Calculated properties

* TaV2C2 in R-3m, no. 166: r²SCAN lattice parameter a 3.023 Å, lattice parameter c 21.04 Å, density 9.180 g cm⁻³, average nearest-neighbor distance ⟨dNN⟩ 2.065 Å
* RbIBr6 in R-3m, no. 166: r²SCAN density 3.698 g cm⁻³, average nearest-neighbor distance ⟨dNN⟩ 2.657 Å, lattice parameter a 10.81 Å, lattice parameter c 9.214 Å, avg. 1NN shell distance (Br site) 2.445 Å
* Ca2AuO2Cl in R-3m: MACE-MPA-0+D3(BJ) (machine-learned potential) (remark: without LO-TO splitting) highest-frequency Γ mode without LO–TO splitting 496 cm-1
* ordered LiIn0.5Al0.5Se0.75S1.25 in P1, no. 1, +1% biaxial strain in the (100) plane: PBEsol mean atomic volume 22.4 A^3/atom
* ordered Hg0.25Cd0.75S0.875Se0.125 in P3m1, no. 156, +2% biaxial strain in the (11-20) plane: HSE06 computed direct gap Eg,dir 1.129 eV, E_strained − E_unstrained 5.018 meV atom⁻¹, average of the two in-plane principal stresses (tension taken as positive) 1.683 GPa
* HgGe3C2 in P3m1, no. 156: r²SCAN heat of formation 0.97 eV atom⁻¹
* Sr2SnH8 in C2/m, no. 12, -2% biaxial strain in the (001) plane: HSE06 longest H bond length in the first coordination shell 2.422 Å, perpendicular strain ε⊥ along the (001) normal 1.033 %
* CrAuSe4 in P2/m, no. 10, spins 120° spiral: PBEsol average nearest-neighbor distance ⟨dNN⟩ 2.479 Å
* VTa5C6 in C2/m, on the lattice of VZr5C6: r²SCAN density of states within about 0.4 eV of the Fermi energy 0.441 states/eV per atom
* NbMoRu2Co4 in Cmmm, no. 65: SevenNet-0 (machine-learned potential) min. optical phonon freq. at Γ (imag. as negative) 63.59 cm-1
* ordered AgAlS0.5Te1.5 in P1, no. 1: HSE06 computed energy band gap 2.14 eV
* C6H11NO5 in P1, no. 1: rVV10 computed energy band gap 4.66 eV
* NiAs-type TiSb in P63/mmc: HSE06 mean atomic volume 21.6 A^3/atom; vs observed: volume = 22.91 Å³/atom (diffraction)
* ordered Ge0.5Sn0.5Hf2C2 in I-4, no. 82: r²SCAN heat of formation -0.07 eV atom⁻¹
* BaAu2F12 in P-4m2, no. 115: HSE06+D3 computed energy band gap 4.12 eV
* nickeline (nickel monoarsenide) in P63/mmc, no. 194, +0.75% biaxial strain in the (0001) plane: r²SCAN (remark: without LO-TO splitting) highest-frequency Γ mode without LO–TO splitting 290 cm-1
* ordered In0.625Al0.375P0.125Sb0.875 in Pmm2, no. 25: HSEsol computed direct gap Eg,dir 0.555 eV
* Ba2LiAuIn4 in Amm2, no. 38: r²SCAN mean atomic volume 29.2 A^3/atom
* BaMoV2O8 in P-3m1, no. 164: PBEsol (remark: without LO-TO splitting) highest-frequency Γ mode without LO–TO splitting 924 cm-1
* Sr3Ga3Ge2NbO14 in P321, no. 150: PBEsol effective mass of electrons 0.58 m_e
* Ta4ZrTe10 in R3m: r2SCAN+rVV10 heat of formation -0.49 eV atom⁻¹
* Rb4CuAu3O8 in Cm, at 2 GPa: PBEsol (remark: doubtful) directional harmonic mean hole mass ⟨1/mh*⟩⁻¹ 2.219 m_e
* ordered Cd0.5Zn0.5Te in P-4m2, no. 115, +1% uniaxial strain along [110]: Stillinger-Weber (force field) E_strained − E_unstrained 0.415 meV atom⁻¹, tension-positive uniaxial stress 0.429 GPa
* NaTaF6 in Fm-3m: PBEsol mean atomic volume 18.8 A^3/atom
* V7Rh in I4/mmm, -1% biaxial strain in the (001) plane: LDA (remark: doubtful: the average over energy may be far from the value at the Fermi level itself, and can even change the other way) density of states within about 0.2 eV of the Fermi energy 0.864 states/eV per atom
* PbH3BrClF in Pnma, no. 62, at 1 GPa: r2SCAN+D3(BJ) min. optical phonon freq. at Γ (imag. as negative) 16.54 cm-1
* CoPt4Ni3Si4 in Pm, no. 6, -1.5% biaxial strain in the (001) plane: r²SCAN density of states within about 0.4 eV of the Fermi energy 0.272 states/eV per atom, E_strained − E_unstrained 5.314 meV atom⁻¹, average of the two in-plane principal stresses (tension taken as positive) -4.465 GPa
* ordered In0.5Ga0.25Al0.25P in R3m, no. 160, +1.6% biaxial strain in the (0001) plane, other dimensions held: r²SCAN computed direct gap Eg,dir 1.118 eV
* Ir3Te2 in R32, no. 155: mBEEF density of states within about 0.2 eV of the Fermi energy 0.651 states/eV per atom
* Fe3Co3Ni2 in Fmmm, on the lattice of Fe3Co3Pd2: r²SCAN (remark: doubtful: it relaxed to a cell whose proportions differ from the given one's by over 8%) density of states within about 0.2 eV of the Fermi energy 0.753 states/eV per atom, spin polarization around the Fermi energy -59.87 %, largest local spin magnetic moment μ_spin 3.190 μ_B
* Y3TiN in Pm-3m, no. 221: PBEsol polycrystalline P-wave velocity 5.314 km s⁻¹, polycrystalline transverse sound velocity 2.933 km s⁻¹, Debye temperature from elastic constants 350.0 K, spin polarization around the Fermi energy 14.39 %
* BaAuZn2Si in I4mm, no. 107: v2-sregTM density of states within about 0.2 eV of the Fermi energy 0.370 states/eV per atom